When unstrained BAs (F-43m) is measured, the refractive index is 3.29 (at 657 nm, Fabry-Perot interference). When cubic BAs in F-43m (+3.38% shear strain between [110] and [001]) is calculated with PBEsol, the lowest optical phonon at the zone centre (negative if imaginary) is 675.9 cm⁻¹, the mean electronic relative permittivity is 9.911 and the long-wavelength refractive index (mean over directions) is 3.148.